First-principles data

Q: What does r2SCAN+rVV10 give for cubic LaCuO₃?
A: The theoretical band gap is 0.15 eV.

Task: estimate the HSE06 result for LiZn3SbSe2 (Imm2).
Answer: theoretical band gap 1.34 eV

Q: What does HSE06 give for AlGeTe₃ (P-1)?
A: The theoretical band gap is 0.89 eV.

Task: estimate the r2SCAN+rVV10 result for KSbH₂ (C2).
Answer: theoretical band gap 2.01 eV

Q: What does HSE06 give for LiGaSi₂N₄ (Pmn2₁)?
A: The theoretical band gap is 5.22 eV.

Task: estimate the PBE result for SrMgIn₄P₄ (R-3m).
Answer: theoretical band gap 0.00 eV

Task: estimate the r2SCAN+rVV10 result for TlIn₃I₄ (Pm).
Answer: theoretical band gap 1.58 eV

Task: estimate the HSE06 result for RbScO₂ (P6₃/mmc).
Answer: theoretical band gap 5.09 eV

Task: estimate the HSE06 result for MgSnN₂ (P-4m2).
Answer: theoretical band gap 2.03 eV
Experimentally, MgSnN2 (alloy, Fm-3m) has a band gap of 2.3 eV.

Task: estimate the r²SCAN result for L10 FePt (P4/mmm).
Answer: theoretical band gap 0.00 eV

Q: What does r²SCAN give for CsSrBiO3 (P3)?
A: The theoretical band gap is 3.24 eV.

Q: What does HSE06 give for LaBiO₂Te (I4mm)?
A: The theoretical band gap is 1.47 eV.

Task: estimate the HSE06 result for Tl₂PtBr₄ (I4/mmm).
Answer: theoretical band gap 2.18 eV

Q: What does DD-RSH-CAM with spin-orbit coupling give for Cd₂SnSe₄ (P-42m)?
A: The theoretical band gap is 1.91 eV.

Q: What does HSE06 give for AgTiO(BO₃) (P6₃)?
A: The theoretical band gap is 4.17 eV.

Q: What does HSE06 give for RbNa₂Bi (Pmmn)?
A: The theoretical band gap is 0.30 eV.